At the DFT (PBEsol) level, Ga2AlSbTe3 [Cm, no. 8] shows a frequency of the lowest Γ-point optical mode (negative values denote imaginary frequencies) of 25.40 cm⁻¹.

At the DFT (PBEsol) level, Al5C3N [P6_3mc, no. 186] (-2% isotropic strain within the (0001) plane) (remark: without LO-TO splitting) shows a top zone-centre optical mode of 866 cm⁻¹. Experiment gives unstrained Al5C3N (P63mc) a highest zone-centre phonon of 855 cm⁻¹ (powder, Raman backscattering).

According to r2SCAN meta-GGA, Sr2ZnO3 [Pnma] (+2% biaxial strain in the (100) plane) has a static relative permittivity of 14.1.

At the r2SCAN meta-GGA level, Nb2VCu2 [Fmmm, no. 69] shows a unit-cell parameter a of 4.502 Å, a b lattice parameter of 4.500 Å, a c-axis lattice parameter of 14.40 Å, a calculated density of 8.287 g/cm³, a mean nearest-neighbour distance of 2.637 Å and a Cu–neighbour distance averaged over the 14 closest atoms of 2.822 Å.